DFT results

Compound; Space group; System; Functional; Remark; Result; experiment
Al2Bi3In2P; Pmm2, #25; +2.4% biaxial strain parallel to (010); MACE-MPA-0 (machine-learned potential); -; volume per atom 33.1 Å3/atom; -
NiSi; P6_3/mmc, #194; initially wurtzite; DFT-PBE; -; volume per atom 15.5 Å3/atom; NiSi (Pnma): volume = 12.10 Å³/atom (diffraction)
RuW; P4/mmm, #123; -; LDA+SOC; -; electronic DOS in a window of about ±0.4 eV centered on the Fermi energy 0.919 states/eV per atom; -
AsTa; P-62m, #189; -; DFT-PBEsol; -; volume per atom 19.6 Å3/atom; -
cubic ReO3; Pm-3m; -; TPSS; -; volume per atom 13.6 Å3/atom; volume = 13.02 Å³/atom (diffraction)
anatase-type O2Sn; I4_1/amd, #141; -; DFT-PBEsol; -; "unit cell dimension a 4.015 Å; lattice constant c 10.26 Å; calculated density 6.051 g/cc; mean nearest-neighbor separation 2.065 Å"; O2Sn (cassiterite, P42/mnm): density = 6.95 g/cm³ (single crystal)
W2MoS9; Cmmm; -; GFN1-xTB (tight binding); -; volume per atom 27.5 Å3/atom; -
SrNb2O6; P4/mmm; -; DFT (r2SCAN); doubtful; electron band mass 0.43 m0; -
Li4PtPdF12; R-3m; -; DFT-PBE; doubtful; hole conductivity effective mass (directional harmonic mean) 7.569 m0; -
AsBrCdHg; P3m1, #156; -; PBE+D3(BJ); -; formation energy -0.24 eV per atom; -
GeO6Si2; C2, #5; -; LAK; doubtful: it includes the strain energy of another functional's geometry; formation energy -2.65 eV per atom; -
CuTiO2; R-3m; -; WC; -; lowest zone-center optical phonon frequency (negative if imaginary) 116.7 1/cm; -
AuCuGa2O4; P-6m2, #187; at a pressure of 9 GPa; HSEsol; -; calculated E_g^dir 2.623 eV; -
WZ AsIn; -; +1% biaxial strain parallel to (11-20); PBE+D3; -; volume per atom 29.1 Å3/atom; unstrained AsIn (F-43m): volume = 27.79 Å³/atom (diffraction)
AlGa5P6; P3m1, #156; shear strain of +4.5% between the [0001] and [1-100] directions; GLLB-SC; -; calculated bandgap 2.11 eV; -
Mg2SnSiO6; R3; on the lattice of Mg2SnGeO6; DFT-PBEsol; -; "mean nearest-neighbor separation 1.911 Å; average Si-site bond length (6 nearest neighbors) 1.850 Å"; -
B2 CuZr; -; uniaxial strain ∥ [110]: -0.8%; DFT-PBEsol; doubtful; total magnetic moment per atom 0.09 μ_B/atom; -
ordered Si0.5Ge0.5; R3m, #160; -; HSEsol; -; calculated bandgap 0.91 eV; Si0.5Ge0.5 (alloy, amorphous): optical gap = 1.43 eV (film, hydrogenated a-Si,Ge:H, about 50 at.% Ge, magnetron sputtered, Tauc plot)
half-Heusler LuPtBi; F-43m; -; optB86b-vdW; -; electronic DOS in a window of about ±0.4 eV centered on the Fermi energy 0.091 states/eV per atom; -
chalcopyrite AgGaS2; I-42d; +2% biaxial strain in the (001) plane; DFT-PBEsol; -; calculated E_g^dir 0.926 eV; unstrained AgGaS2 (chalcopyrite, I-42d): band gap = 2.73 eV (300 K)
NiTiO3; R3c; -; DFT-PBEsol; -; volume per atom 9.8 Å3/atom; NiTiO3 (R-3): volume = 10.08 Å³/atom (diffraction)
CuInSe2; P-4m2, #115; uniaxial strain ∥ [001]: +1%; DFT-PBE; -; volume per atom 25.5 Å3/atom; unstrained CuInSe2 (I-42d): volume = 24.24 Å³/atom (diffraction)
GaNaSeTe; P4mm, #99; -; PET-OMat-S (machine-learned potential); -; volume per atom 24.9 Å3/atom; -
C4CrMoW2; Cm, #8; -; PET-OMat-S (machine-learned potential); -; "polycrystalline shear wave velocity 4.528 km s⁻¹; Θ_D (elastic) 691.8 K"; -
InNaSe; P4/mmm, #123; -; DFT-PBE; -; "electronic DOS in a window of about ±0.2 eV centered on the Fermi energy 0.340 states/eV per atom; Fermi-surface average of v_F 6.319 10⁵ m/s; shear modulus (VRH average) 9.92 GPa; VRH-averaged elastic modulus E 25.30 GPa; elastic modulus C11 30.63 GPa; elastic modulus C12 15.79 GPa"; -
As3SbTa5; Cm, #8; (001) plane strained biaxially by +2%, remaining dimensions unchanged; DFT (r2SCAN); -; electronic DOS in a window of about ±0.2 eV centered on the Fermi energy 0.350 states/eV per atom; -
ordered Cd0.25Zn0.75Te; P-43m, #215; -; MACE-MPA-0+D3(BJ) (machine-learned potential); -; volume per atom 30.2 Å3/atom; -
AgLi; R-3m, #166; -; DFT-PBEsol; -; "electronic DOS in a window of about ±0.2 eV centered on the Fermi energy 0.329 states/eV per atom; Fermi-surface average of v_F 10.16 10⁵ m/s"; -
AlC2GaMn6; Fm-3m, #225; uniaxial strain ∥ [111]: -0.8%; DFT-PBE; -; total magnetic moment per atom 0.78 μ_B/atom; -
O2Si; I-4, #82; -; DFT-PBE; -; calculated bandgap 5.63 eV; O2Si (phase not stated): band gap = 9.0 eV (indirect)
H2MnO2; C2/m, #12; uniaxial strain ∥ [100]: -1%; rev-vdW-DF2; -; "maximum local spin moment 4.466 μB; strain energy 0.312 meV/atom; applied uniaxial stress (σ > 0 for tension) -0.878 GPa"; unstrained H2MnO2 (P-3m1): ordered moment = 4.95 μB (for Mn, at a low temperature)
InN5Sc3Y; Cm, #8; -; DFT-PBEsol; -; volume per atom 12.1 Å3/atom; -